First-principles data

GaSb (gallium antimonide) (space group R-3m) (-2% axial strain in the [0001] direction) was studied in BEEF-vdW, where its average volume per atom equals 30.6 Å3/atom.
PtPd2 (space group Cmcm) (-3% axial strain in the [001] direction) was studied in EAM (force field), where its average volume per atom equals 14.6 Å3/atom.
Within DFT-r2SCAN, Au4AgSn3 (space group Pmm2) (+2% axial strain in the [001] direction) is found to have an average volume per atom of 22.3 Å3/atom.
SrGaH5 (space group P2_1) was studied in MACE-MPA-0+D3(BJ) (machine-learned potential), where its average volume per atom equals 12.3 Å3/atom.
Within r2SCAN+rVV10, CaLaPtCu (space group Amm2) is found to have an average volume per atom of 23.9 Å3/atom.
Within DFT-r2SCAN, IrO2 (iridium oxide) (space group P4_2/mnm) (+1% axial strain in the [110] direction) is found to have an average volume per atom of 10.7 Å3/atom. Measurements on unstrained IrO2 (P42/mnm) find a volume of 10.68 Å³/atom (diffraction).
SiS2 (silicon disulfide) (space group Pna2_1) was studied in DFT-r2SCAN, where its average volume per atom equals 22.2 Å3/atom. In the lab, SiS2 (I-42d) shows a volume of 21.34 Å³/atom (diffraction).
Rb2InScS4 (space group P-3m1) was studied in DFT-r2SCAN, where its average volume per atom equals 24.8 Å3/atom.
Within DFT-r2SCAN, FePt2Ni (space group P4/mmm) (-2.25% uniaxial strain along [001]) is found to have an average volume per atom of 13.4 Å3/atom.
Fe6Al3VSi2 (space group Cmmm) (+0.8% axial strain in the [001] direction) was studied in DFT-PBEsol, where its average volume per atom equals 11.0 Å3/atom.
Ga4PAs2Sb (space group P-4m2) was studied in MS1, where its average volume per atom equals 23.7 Å3/atom.
Within DFT-PBEsol, CaRhGa3 (space group I4mm) is found to have an average volume per atom of 18.8 Å3/atom.